{"formula": "Au2RhY", "sg": "P4/mmm, no. 123", "case": "point defect Lu_Y, substituted fraction x = 1/8", "xc": "DFT (r2SCAN)", "substitution energy [eV]": -0.13}
{"formula": "ILaNiO6", "sg": "P312, no. 149", "xc": "DFT (PBEsol)", "formation energy [eV/atom]": -1.46}
{"formula": "CdSe4Sn3(10-10)", "sg": "R-3m, no. 166", "case": "thickness t = 3.6 Å", "xc": "WC", "remark": "doubtful: it includes the strain energy of another functional's geometry", "surface energy [J/m2]": 0.47}
{"formula": "Cd3S2Te", "sg": "P3m1, no. 156", "case": "neutral point defect V_Cd (next to 4 S), 24-atom supercell", "xc": "DFT (r2SCAN)", "mean outward shift of the defect site's first shell of neighbours [Å]": -0.036, "largest shift of a host atom [Å]": 0.174}
{"formula": "Pb2HfNbO6", "sg": "I4mm", "case": "neutral Nb-on-Pb antisite, 30-atom cell, from the pure elements", "xc": "DFT (LDA)", "remark": "doubtful: it includes the strain energy of another functional's geometry", "formation energy [eV]": 0.79}
{"formula": "AuCaSr2(100)", "sg": "Pnma, no. 62", "case": "thickness t = 11.9 Å", "xc": "SevenNet-0 (machine-learned potential)", "surface energy [J/m2]": 0.31}
{"formula": "I6Li2Pd", "case": "point defect Na_Li in a sheet, substituted fraction x = 1/8", "xc": "TM", "electron affinity [eV]": 5.31}
{"formula": "In6Al5GeP10Sb2", "sg": "Cm", "case": "far pair", "xc": "hybrid DFT (HSE06)", "remark": "doubtful: it includes the strain energy of another functional's geometry", "interaction energy of the pair (negative for attraction) [eV]": 0.116}
{"formula": "CeIr2Sn2", "sg": "P4/nmm, no. 129", "xc": "DFT (PBEsol)", "lattice constant a [Å]": 4.389, "lattice constant c [Å]": 10.88, "density [g/cm³]": 12.07, "mean distance to the nearest neighbour [Å]": 2.740, "shortest distance between two atoms [Å]": 2.544, "measured": "a = 4.499 Å (polycrystal)"}
{"formula": "Br4Cs2Mg(100)", "sg": "I4/mmm, no. 139", "case": "thickness t = 5.4 Å", "xc": "PET-MAD-S 1.6 (machine-learned potential)", "surface energy [J/m2]": 0.16}
{"formula": "ZrCu7Al5", "sg": "Cm", "case": "neutral Al vacancy (next to 4 Al, 6 Cu and 2 Zr), 26-atom cell", "xc": "hybrid DFT (HSE06)", "density of states within about 0.4 eV of the Fermi level [states/eV per atom]": 0.320}
{"formula": "SnPbCd8Se2Te8", "sg": "Cmmm", "xc": "DFT (PBEsol)", "volume [Å³/atom]": 27.0}
{"formula": "CoRh4(110)", "sg": "I4/m, no. 87", "case": "thickness t = 4.2 Å", "xc": "EV93", "density of states within about 0.2 eV of the Fermi level [states/eV per atom]": 1.611, "spin polarisation near the Fermi level [%]": -7.65, "largest spin moment on one atom [μB]": 2.136}
{"formula": "Cl6CsI", "sg": "R-3m, no. 166", "case": "neutral point defect Li_i, 32-atom supercell", "xc": "DFT (PBEsol)", "remark": "doubtful: the cell's symmetry or starting geometry may have kept it from a lower structure", "net spin moment of the cell [μB]": 1, "largest spin moment on one atom [μB]": 0.136}
{"formula": "MnRh3Ti4", "sg": "P4/mmm, no. 123", "xc": "PET-OMat-S (machine-learned potential)", "volume [Å³/atom]": 14.5}
{"formula": "HfNbN2", "sg": "P-6m2", "case": "C substituting for N (next to 3 Hf and 3 Nb), 1 in 24", "xc": "DFT (r2SCAN)", "lattice constant a [Å]": 3.059, "lattice constant c [Å]": 16.50, "mean distance from the doped site to its 6 nearest neighbours [Å]": 2.229, "change in volume per atom [%]": 0.223}